r2SCAN predicts that PbHfO4 [P21212, #18] has a shear modulus of 56 GPa and a Young's modulus of 148 GPa.
PBE gives BaLa2CoO5 [I4/mcm, #140] a net magnetic moment of 0.33 μB/atom.
PBE predicts that TbIrSi3 [I4mm, #107] has a formation energy of -0.79 eV/atom.
r2SCAN predicts that Ba2AuAlSi2 [P-6m2, #187] has a formation energy of -0.57 eV/atom.
r2SCAN predicts that Ca2Au2Pb [P4/mbm, #127] has a shear modulus of 23 GPa and a Young's modulus of 60 GPa.
PBE gives L12 Pt3Ga a bulk modulus of 216 GPa.
r2SCAN+rVV10 predicts that CsRb4AgBi2 [R-3m, #166] has a calculated band gap of 0.77 eV.
r2SCAN predicts that Heusler MgNi2In [Fm-3m] has a bulk modulus of 122 GPa.
r2SCAN gives UNi [Fd-3m, #227] a density of 15.78 g/cm³, a cohesive energy of 5.35 eV/atom and a states at Fermi level of 0.68 per eV per atom.
PBE predicts that Ti2SF [P-6m2, #187] has a volume of 15.7 Å³/atom.
HSEsol gives CsPbTaO4 [Pnma, #62] a calculated band gap of 5.01 eV.
PBE predicts that SrMg3Pt3Sn2 [Cmcm, #63] has a volume of 22.9 Å³/atom.
r2SCAN+rVV10 predicts that TlAuS2 [P21/c, #14] has a formation energy of -0.22 eV/atom.
r2SCAN+U gives AgMn2O4 [P2/m] a density of 5.00 g/cm³ and an energy above competing phases of 27 meV/atom.
a fit to the RPA's screening (on r2SCAN's bands) predicts that defect chalcopyrite ZnGa2Se4 [I-4, #82] has an inverse range of the screening of 1.21 Å⁻¹.
HSE06 predicts that CoPdBr5 [C2/c, #15] has a calculated band gap of 1.74 eV.
r2SCAN predicts that Ba2TaIrSe6 [P-3m1, #164] has a volume of 26.6 Å³/atom.
r2SCAN predicts that CaCu2Ga [Pnma, #62] has a calculated band gap of 0.00 eV.
r2SCAN gives PdPb7Bi2 [I4/m, #87] a volume of 30.6 Å³/atom.
r2SCAN gives MnO2 [Pbca, #61] a largest atomic moment of 2.38 μB, a magnetisation of 0.00 T and a lead of parallel spins over the best other order of -50 meV per magnetic atom. Experimentally, MnO2 (P42/mnm) has an ordered moment of 2.34 μB (for Mn).
r2SCAN+rVV10 gives hexagonal La(OH)3 [P63/m, #176] a volume of 10.0 Å³/atom.
r2SCAN+rVV10 predicts that Fe3Co3Si2 [P42/mcm] has a density of 7.71 g/cm³, an energy above competing phases of -19 meV/atom, a cohesive energy of 5.32 eV/atom and a states at Fermi level of 0.23 per eV per atom.
r2SCAN+U predicts that Fe2VO5 [C2/c, #15] has a density of 4.10 g/cm³ and an energy above competing phases of 49 meV/atom.
PBE gives Ni3Mn2F10 [C2/m, #12] a net magnetic moment of 0.53 μB/atom.
PBE gives CrSeCl [I41md, #109] a volume of 22.3 Å³/atom.
r2SCAN predicts that La2CdZrO6 [P21/c] has a formation energy of -3.25 eV/atom.
PBE predicts that CeFeO3 [Pnma, #62] has a net magnetic moment of 0.00 μB/atom.
G0W0@r2SCAN gives Ca2Al2(B2O5)(BO3)2 [P-1, #2] (start: r²SCAN) a least direct gap by G0W0 from r2SCAN of 8.88 eV and an excess of the least direct gap over the band gap by G0W0 from r2SCAN of 0.19 eV.
HSE06 gives RaThBr6 [R-3, #148] a calculated band gap of 4.96 eV.
r2SCAN gives Zr3Te4S [R-3m, #166] a formation energy of -1.23 eV/atom.
r2SCAN predicts that Mg7O6(OH)2 [I4/mmm, #139] has a density of 3.31 g/cm³, an energy above competing phases of 90 meV/atom and a cohesive energy of 4.87 eV/atom.
r2SCAN+rVV10 gives CaCuAs [P63/mmc, #194] a density of 5.05 g/cm³, an energy above competing phases of -86 meV/atom and a cohesive energy of 4.08 eV/atom.